First-principles data

HoAu3 in Pmmn; BEEF-vdW, with its ensemble's spread; formation enthalpy: -0.72 eV atom⁻¹
half-Heusler titanium cobalt antimonide; PBE0; elastic stiffness coefficient c<sub>33</sub>: 308 GPa; elastic stiffness coefficient c<sub>44</sub>: 78.7 GPa; elastic stiffness coefficient c<sub>66</sub>: 78.7 GPa
rocksalt potassium bromide in Fm-3m, cubic; PBEsol; calculated band gap E<sub>g</sub>: 4.34 eV; vs expt.: band gap 7.5 eV
AlB2-type VB2 in P6/mmm; AM05; bulk modulus K: 304 GPa; vs expt.: bulk modulus 322 GPa
cubic Laves phase lanthanum dialuminide in Fd-3m, cubic; optB86b-vdW; formation enthalpy: -0.52 eV atom⁻¹; vs expt.: formation enthalpy -150.7 kJ/mol
monoclinic tungsten dioxide; SCAN; spin moment per W atom: 0.00 Bohr magnetons
face-centered cubic lead; r2SCAN; v<sub>L</sub>: 2.31 km/s; shear-wave speed: 0.988 km/s; T<sub>Debye</sub>: 104 K; vs expt.: longitudinal speed of sound 2160 m/s (rolled), transverse speed of sound 690 m/s (polycrystal, 293 K, isotropic, unbounded solid), Debye temperature 105 K (compiled low-temperature limit)
half-Heusler GdPdBi; PBE; average volume per atom: 26.0 Å³ per atom
sulvanite Cu<sub>3</sub>VS<sub>4</sub>; MS2; cell length a: 5.367 angstrom; vs expt.: a = 5.38 Å (H2_4, diffraction)
strontium chromium oxide Sr<sub>3</sub>Cr<sub>2</sub>O<sub>8</sub> in R-3m, rhombohedral; PBEsol; average volume per atom: 13.6 Å³ per atom; vs expt.: volume 13.89 Å³/atom (diffraction)
InI (indium(I) iodide) in Cmcm, orthorhombic, on the r2SCAN+rVV10 structure; B3LYP (remark: it relaxed far from the starting structure); calculated band gap E<sub>g</sub>: 2.04 eV
A15 Nb3Ge in Pm-3n; r2SCAN; formation enthalpy: -0.34 eV atom⁻¹